Simulation summary

K3Ta2AsSe11 (space group Cc), cell and ions relaxed in r2SCAN+rVV10; r2SCAN0; theoretical least direct gap: 2.84 eV
CsTmCdTe3 (space group Cmcm), cell and ions relaxed in r2SCAN+rVV10; G₀W₀@HSE06 (remark: 4f levels left out); theoretical least direct gap: 3.01 eV; vs experiment: band gap 2.01 eV (orthorhombic)
wurtz-stannite Li2CdGeS4, based on the r2SCAN crystal structure; G₀W₀@HSE06; theoretical least direct gap: 4.30 eV; vs experiment: band gap 3.1 eV
B1 calcium telluride, cell and ions relaxed in r2SCAN+rVV10; HSE06 with spin-orbit coupling; theoretical least direct gap: 3.26 eV
CsCdAuS2 (space group Cmme); rVV10; theoretical least direct gap: 2.12 eV
LuMnO3 (lutetium manganite) (space group P63cm); B3LYP; theoretical least direct gap: 2.92 eV; vs experiment: LuMnO3 (P63cm): smallest direct gap 1.5 eV (film, direct Tauc plot)
ilmenite-type manganese(II) titanate; PBE0; theoretical least direct gap: 4.54 eV
hexagonal LaBr3 (space group P63/m); HSEsol; theoretical least direct gap: 4.56 eV; vs experiment: band gap 5.9 eV
Ba5In4Te4S7 (space group Imm2); B3LYP; theoretical least direct gap: 2.30 eV; vs experiment: band gap 2.13 eV (optical absorption edge)
half-Heusler ZrNiSn (space group F-43m), on the r2SCAN structure; DD-RSH-CAM with spin-orbit coupling; theoretical least direct gap: 0.62 eV; vs experiment: smallest direct gap 1.0 eV (half-Heusler, single crystal, optical reflectivity with Kramers-Kronig analysis)
Cs2Ag2TiS4 (space group P42/mcm), on the r2SCAN+rVV10 structure; LC-ωPBE; theoretical least direct gap: 7.68 eV
KY(TeO3)2 (space group Pnma), based on the r2SCAN crystal structure; B3LYP; theoretical least direct gap: 4.66 eV